DFT (PBE) predicts that ordered Ga$_{0.5}$Al$_{0.5}$As$_{0.5}$Sb$_{0.5}$ (P3m1, No. 156) (-0.8% uniaxial strain along [0001]) (remark: without LO-TO splitting) has a top zone-centre optical mode of 312 1/cm. Measurements on unstrained Cs6OCl4 (R-3c) find a volume of 38.18 Å³/atom (diffraction). PET-OMAD-S (machine-learned potential) predicts that Cs$_{6}$OCl$_{4}$ (R$\bar{3}$c, No. 167) (+1.6% uniaxial strain along [11-20]) has a volume of 37.5 Å³ per atom.